First-principles data

With PBE+U, we obtain for MnNbO3 (space group R3c, no. 161) a lattice parameter a of 5.382 Å and a length of lattice vector c of 14.49 Å.
With GGA-PBE, we obtain for Co4Hf4Si7 (space group I4/mmm) a lattice parameter a of 12.86 Å, a length of lattice vector c of 5.043 Å, a crystal density of 9.135 g/cm^3, an average nearest-neighbor distance of 2.469 Å, a minimum first-shell distance around Si of 2.358 Å and a distance from Si to its farthest first-shell neighbor of 2.819 Å. Experiment gives Co4Hf4Si7 (I4/mmm) a = 12.73, c = 5.02 Å (Co4Zr4Ge7 type).
With GGA-PBE, we obtain for Ba2BiSbS6 (space group C2/m, no. 12) ([100] axis strained uniaxially by +4.5%) a lattice parameter a of 13.05 Å, a unit-cell parameter b of 7.202 Å, a length of lattice vector c of 7.489 Å, a crystal density of 4.730 g/cm^3, an average nearest-neighbor distance of 2.695 Å and a minimum first-shell distance around Bi of 2.754 Å.
Calculations on Cu3NbSe2S2 (space group Cmm2, no. 35) with r²SCAN yield a lattice parameter a of 7.761 Å, a unit-cell parameter b of 8.008 Å, a length of lattice vector c of 5.570 Å, a crystal density of 4.850 g/cm^3, an average nearest-neighbor distance of 2.352 Å and a minimum first-shell distance around Se of 2.440 Å.
Calculations on zinc-blende InP (space group F-43m) with GGA-PBE yield a lattice parameter a of 5.959 Å, a crystal density of 4.576 g/cm^3 and an average nearest-neighbor distance of 2.580 Å. In experiments on InP (F-43m), a = 5.86 Å (cubic) and the density is 4.79 g/cm³ (theoretical density).
With GGA-PBEsol, we obtain for NiV2O6 (space group P-1) a lattice parameter a of 4.743 Å, a unit-cell parameter b of 7.057 Å, a length of lattice vector c of 8.686 Å, a crystal density of 4.514 g/cm^3 and an average nearest-neighbor distance of 1.727 Å. Measurements on it find a = 4.791, b = 7.13, c = 8.825 Å (powder X-ray diffraction, on the paper's own axes).
With GGA-PBEsol, we obtain for ordered Mg0.5Zn0.5O (space group P-6m2, no. 187) a lattice parameter a of 3.476 Å, a length of lattice vector c of 4.277 Å, a crystal density of 4.514 g/cm^3, an average nearest-neighbor distance of 2.007 Å, a minimum first-shell distance around O of 2.007 Å and a distance from O to its farthest first-shell neighbor of 2.138 Å.
Calculations on zirconium(IV) oxide (space group P4_2/nmc, no. 137) ([110] axis strained uniaxially by +1%) with GGA-PBE yield a lattice parameter a of 3.634 Å, a length of lattice vector c of 5.276 Å, a crystal density of 5.872 g/cm^3, an average nearest-neighbor distance of 2.081 Å, a minimum first-shell distance around O of 2.081 Å and a distance from O to its farthest first-shell neighbor of 2.081 Å. When unstrained ZrO2 (P42/nmc) is measured, a = 3.599, c = 5.159 Å (powder X-ray diffraction). When unstrained ZrO2 (tetragonal, P42/nmc) is measured, the density is 6.078 g/cm³ (powder, X-ray density, XRD).